compound; symmetry; case; theory; remark; result; experimental value
MgHfIrIn; F-43m; -; HSE06; -; "D(E) averaged from about 0.2 eV below to about 0.2 eV above EF 0.317 states/eV per atom; mean carrier speed at the Fermi energy 4.569 10⁵ m/s; VRH shear modulus G 35.77 GPa; polycrystalline Young's modulus (Hill) 98.58 GPa; C11 152.9 GPa; C12 125.9 GPa"; -
ZnO2; Pa-3; -3% biaxial strain in the (001) plane; r2SCAN; -; V/N 9.3 A^3/atom; -
MgIn3Sc4Ni2; Amm2; -; r2SCAN+rVV10; -; ΔEf -0.37 eV atom⁻¹; -
CoNiGe4; R-3m; pressure: 2.5 GPa; r2SCAN; -; softest optical mode frequency at q = 0 (negative if unstable) 78.95 cm-1; -
In4PAs2Sb; I-4; -; GFN1-xTB (tight binding); without LO-TO splitting; ω_max(Γ) 317 cm-1; -
OI2; I4_1/amd; -; HSE06+D3(BJ); doubtful; theoretical lowest direct bandgap 0.503 eV; -
GaB2P3; P3m1; -; PBEsol; -; V/N 14.1 A^3/atom; -
Zr2NiAg; Fm-3m; -; PBEsol+SOC; -; D(E) averaged from about 0.2 eV below to about 0.2 eV above EF 1.345 states/eV per atom; -
Ca3S2Se; P-3m1; -3.6% biaxial strain in the (10-10) plane; r2SCANh; -; theoretical lowest direct bandgap 3.709 eV; -
ScZrW4; F-43m; biaxially strained by -0.75% in the (111) plane; r2SCAN; -; V/N 18.2 A^3/atom; -
ZrSn2S3Se3; P3m1; +0.75% uniaxial deformation along [11-20]; r2SCAN+D3(BJ); -; mean strain normal to the load axis -0.184 %; -
GeSb2Se2Te2; R-3m; biaxially strained by -1% in the (10-10) plane; LDA; -; "D(E) averaged from about 0.2 eV below to about 0.2 eV above EF 0.136 states/eV per atom; strain energy Es 1.726 meV per atom; direction-averaged in-plane stress σip (positive for tension) -0.933 GPa"; -
BaAu2Sn2; I4/mmm; [110]–[001] shear strain: +4.5%; HSE06; without LO-TO splitting; ω_max(Γ) 135 cm-1; -
BeZn3Te4; P-4m2; biaxially strained by +1.2% in the (100) plane; PBEsol; -; static relative permittivity 10.9; -
cubic CsK2Sb; -; -; LDA; -; V/N 36.2 A^3/atom; -
CuInSe2; P3m1; -; LDA; -; K0 65 GPa; CuInSe2 (chalcopyrite, I-42d): bulk modulus = 48 GPa
AgIn2Ga; Cm; -; BEEF-vdW; -; V/N 23.7 A^3/atom; -
RuAl7; P4/mmm; -; BEEF-vdW; -; theoretical energy band gap 0.00 eV; -
orthorhombic tridymite (SiO2); C222_1; -1% uniaxial deformation along [001]; Vashishta (force field); -; V/N 14.3 A^3/atom; unstrained SiO2 (C2221): volume = 15.08 Å³/atom (diffraction)
InGa2AlAs4; P3m1; -; PBEsol; doubtful; c-axis lattice thermal conductivity at 300 K 11.39 W/(m K); -
InGaN2; Cm; -; MACE-MPA-0 (machine-learned potential); without LO-TO splitting; ω_max(Γ) 619 cm-1; -
Zr2SiGeO8; I-4m2; biaxially strained by +1% in the (110) plane; r2SCANh; -; theoretical energy band gap 6.08 eV; -
Sr3Ti2SnO9; P-3m1; -; PBEsol; -; "C33 302.8 GPa; C44 111.1 GPa; Poisson's ratio νH in the Hill approximation 0.250; vL (polycrystal) 7.514 km/s; polycrystalline shear wave velocity 4.339 km/s; θD from elastic constants 621.3 K"; -
Hg2SnGeAs4; I-42m; -; AM05; -; D(E) averaged from about 0.2 eV below to about 0.2 eV above EF 0.143 states/eV per atom; -